Calculated properties

Ca1 Ga1 Ir1 O6 Sr1 (space group Cm) by r2SCAN → largest local magnetic moment (spin contribution) 1.102 μB
Ge4 Si7 Sn1 (space group Cm), -3% biaxial strain in (010), no Poisson relaxation by LDA → total energy per atom referenced to zero strain 26.46 meV per atom, average in-plane normal stress (+ tensile, − compressive) -6.886 GPa
CsPbBr3 (space group Cmcm), +2% uniaxial strain along [100], other dimensions held by HSE06 → theoretical direct band gap 3.722 eV, total energy per atom referenced to zero strain 1.090 meV per atom, uniaxial tensile stress (negative in compression) 0.545 GPa
Co2 N1 (space group Pnnm) by r2SCAN (remark: doubtful) → E_f 0.15 eV per atom
Hf5 Te4 (space group I4/m), +0.5% equibiaxial strain in (001) by PBEsol → volume 23.5 A^3/atom
Ge1 P4 Sn1 Zn2 (space group C2), C2 site ordering by PBEsol → theoretical energy band gap 1.01 eV
HfV4Mo (space group Cmmm) by PET-OMat-S (machine-learned potential) → incompressibility 160 GPa
Co2 Pd3 (space group Cmmm) by r2SCAN → lowest optical-branch frequency at the BZ center (negative for an imaginary mode) -110.0 cm^-1
Br2 I2 Li2 Zn1 (space group P1), +2% uniaxial strain parallel to [010] by PBEsol → orientationally averaged effective hole mass (harmonic average) 1.001 m_0, total energy per atom referenced to zero strain 0.368 meV per atom, uniaxial tensile stress (negative in compression) 0.202 GPa
In2 Pd3 (space group P-3m1) by r2SCAN → E_f -0.43 eV per atom
Co3 Pd2 (space group R-3m), AFM, alternating (11-20) planes by HSE06 → density of states within about 0.4 eV of the Fermi energy 0.349 states/eV per atom, largest local magnetic moment (spin contribution) 2.400 μB
F3 O1 Pd1 (space group C2/m) by rVV10 (remark: without LO-TO splitting) → top zone-centre optical mode 1526 cm^-1
C40 TiSi₂ (space group P6₂22), +2% equibiaxial strain in (10-10) by PET-MAD-S 1.6 (machine-learned potential) → volume 14.3 A^3/atom; vs expt.: unstrained TiSi2 (Fddd): volume 14.14 Å³/atom (diffraction)
CdHgSSe (space group I-4m2) by PBEsol → volume 26.9 A^3/atom
Al1 F4 Rb1 (space group P4/mbm) by LDA → volume 12.9 A^3/atom; vs expt.: volume 13.84 Å³/atom (diffraction)
Cu5 Ni2 Pd1 (space group I4/mmm) by vdW-DF3-opt1 → theoretical energy band gap 0.00 eV
F5 Lu1 Ni1 (space group C2/c) by r2SCAN (remark: doubtful) → electron effective mass 4.05 m_0
Cr2 Pt2 Ta3 Ti1 (space group I4mm) by PBEsol → incompressibility 236 GPa
Zn4S2SeTe (space group Pm), -0.8% biaxial strain in the (001) plane by LDA → orientationally averaged effective hole mass (harmonic average) 0.268 m_0
Al2 As3 B3 Sb2 (space group Imm2) by SCAN+rVV10 → density of states within about 0.2 eV of the Fermi energy 0.055 states/eV per atom
Cd2 Hg1 Te3 (space group Cm), fixed HgZn₂Te₃ cell by MN15 → theoretical direct band gap 2.176 eV
Hg6 S1 Se1 Te4 (space group P3m1) by Stillinger-Weber (force field) → lowest optical-branch frequency at the BZ center (negative for an imaginary mode) 19.26 cm^-1
Pt3 W1 (space group P6₃/mmc), fixed WRh₃ cell by PBEsol → theoretical energy band gap 0.00 eV
Al5 As4 Bi1 (space group I-4) by DD-r²SCANH → theoretical energy band gap 1.98 eV
Al4 In1 Ru5 (space group P4/mmm) by PET-OMAD-S (machine-learned potential) → E_f -0.47 eV per atom
Al3B4N6As (space group R3m), +1.6% biaxial strain in the (0001) plane, other dimensions held by r2SCAN → R at 589 nm 13.17 %, n(589 nm) 2.138, extinction coefficient k at 589 nm 0.044, n(193 nm) 2.901, extinction coefficient k at 193 nm 0.978
Hg2 S6 Se1 Te1 Zn6 (space group Imm2) by PBEsol → volume 22.1 A^3/atom
TiCo4Cu (space group F-43m), on the lattice of TiCo4Pt by rev-vdW-DF2 → net magnetic moment μ 0.71 μB/atom
I2 Pb1, atomically thin sheet, biaxial strain ε∥ = -1% by r2SCAN → electron affinity (EA) 3.67 eV
SbInF6 (space group R-3) by LDA (remark: doubtful: it relaxed to a cell whose proportions differ from the given one's by over 8%) → stiffness matrix element C33 78.22 GPa, stiffness matrix element C44 26.72 GPa, polycrystalline Poisson's ratio ν (Hill average) 0.385, longitudinal sound velocity vl (polycrystalline) 3.980 km s⁻¹, vt (polycrystal) 1.719 km s⁻¹, Debye temperature derived from elastic moduli 240.9 K
Hg2 S7 Zn5 (space group I-4m2), -2% equibiaxial strain in (001) by Stillinger-Weber (force field) → total energy per atom referenced to zero strain 4.223 meV per atom, average in-plane normal stress (+ tensile, − compressive) -1.494 GPa
Al4 Co1 Ni1 Ru2 (space group P4/mmm), P4/mmm configuration, 100% heteroatomic pairs by HSE06 → density of states within about 0.4 eV of the Fermi energy 0.165 states/eV per atom